## In$_2$Fe$_3$B$_2$ (space group Cmmm, #65)
MACE-MPA-0 (machine-learned potential) results
bulk modulus B$_0$: 121 GPa

## ZrCa$_5$BaO$_8$ (space group Immm, #71)
MACE-MPA-0 (machine-learned potential) results
bulk modulus B$_0$: 90 GPa

## Ga$_8$Te$_5$Se$_3$ (space group Pm, #6), Pm order with 36% unlike pairs
PET-OMat-S+D3(BJ) (machine-learned potential) results
bulk modulus B$_0$: 27 GPa

## ErAlSi2 (space group P-3m1)
PET-OMat-S (machine-learned potential) results
bulk modulus B$_0$: 81 GPa

## CoMoSi (space group F$\bar{4}$3m, #216)
DFT (PBEsol) results
bulk modulus B$_0$: 223 GPa

## Zn$_3$CdS$_4$ (space group P$\bar{4}$m2, #115)
Stillinger-Weber (force field) results
bulk modulus B$_0$: 75 GPa

## ScNiGa5 (space group P4/mmm)
DFT (PBEsol) results
bulk modulus B$_0$: 97 GPa

## Nb3ZnIn2 (space group P4/mmm), on the lattice of Zr3ZnIn2
SG4 results
bulk modulus B$_0$: 80 GPa

## Ag$_3$TiZr$_2$ (space group P4/mmm, #123)
SevenNet-l3i5 (machine-learned potential) results
bulk modulus B$_0$: 110 GPa

## PbLi$_4$P$_2$ (space group R$\bar{3}$m, #166)
MACE-MPA-0 (machine-learned potential) results
bulk modulus B$_0$: 22 GPa

## PtSi2 (space group Pnnm), on the lattice of PtGe2
DFT (PBEsol) results
bulk modulus B$_0$: 96 GPa

## Zn$_8$SeTe$_7$ (space group Pmm2, #25)
PET-OMat-S+D3(BJ) (machine-learned potential) results
bulk modulus B$_0$: 50 GPa

## Zn$_2$Os$_4$HfGe (space group P4/mmm, #123)
MACE-MPA-0 (machine-learned potential) results
bulk modulus B$_0$: 246 GPa

## Ni$_2$Li$_7$ (space group P$\bar{3}$1m, #162)
DFT-LDA results
bulk modulus B$_0$: 39 GPa

## Fe$_4$YBaP$_4$ (space group P4/mmm, #123), at 3 GPa
HSE06 hybrid DFT results
bulk modulus B$_0$: 138 GPa

## AgTa$_2$ (space group Fmmm, #69)
r2SCAN meta-GGA results
bulk modulus B$_0$: 168 GPa

## ScNaO$_2$ (space group P6$_3$/mmc, #194)
PET-OMAD-S (machine-learned potential) results
bulk modulus B$_0$: 104 GPa

## Al$_6$CuAg$_2$ (space group Immm, #71)
MACE-MPA-0 (machine-learned potential) results
bulk modulus B$_0$: 83 GPa

## Cu$_7$Nb (space group Fm$\bar{3}$m, #225)
r2SCAN meta-GGA results
bulk modulus B$_0$: 152 GPa

## AlCoGe (space group P4/nmm, #129)
MACE-MPA-0 (machine-learned potential) results
bulk modulus B$_0$: 138 GPa

## platinum (Pt) (space group R$\bar{3}$m, #166)
EAM (force field) results
bulk modulus B$_0$: 278 GPa
lab value: Pt (Fm-3m): bulk modulus = 274.1 GPa (single crystal, 300 K, inelastic X-ray scattering)

## NiAg5In4 (space group C2/m)
DFT (PBEsol) results
bulk modulus B$_0$: 83 GPa

## HfAg$_2$BeS$_4$ (space group I$\bar{4}$2m, #121)
PET-MAD-S 1.6 (machine-learned potential) results
bulk modulus B$_0$: 66 GPa

## Al$_3$InN$_3$P (space group Cm, #8)
PET-OMat-S (machine-learned potential) results
bulk modulus B$_0$: 100 GPa

## ZnHgS$_2$ (space group P6$_3$mc, #186)
DFT (PBEsol) results
bulk modulus B$_0$: 67 GPa

## Zr2CoNiPb2 (space group P-4m2)
DFT (PBEsol) results
bulk modulus B$_0$: 124 GPa

## FeTi$_7$N$_2$ (space group Fm$\bar{3}$m, #225)
HSE06 hybrid DFT results
remark: not the ground state; doubtful
bulk modulus B$_0$: 172 GPa

## Mo$_4$W$_4$Nb$_3$Ta$_3$ (space group Amm2, #38), Amm2 order with 67% unlike pairs
PET-OMat-S (machine-learned potential) results
bulk modulus B$_0$: 230 GPa

## PbSn4O9 (space group C2)
HSE12s results
remark: doubtful: the cell is unstable against strain in DFT
bulk modulus B$_0$: 92 GPa

## GeSn$_5$N$_8$ (space group F$\bar{4}$3m, #216)
PET-OMAD-S (machine-learned potential) results
bulk modulus B$_0$: 180 GPa

## In$_2$NiIr$_2$CrTi$_2$ (space group P$\bar{4}$m2, #115)
DFT-LDA results
bulk modulus B$_0$: 209 GPa

## Pd$_2$Co$_3$ (space group P4/mmm, #123), on the lattice of Co3Ni2
MACE-MPA-0 (machine-learned potential) results
bulk modulus B$_0$: 462 GPa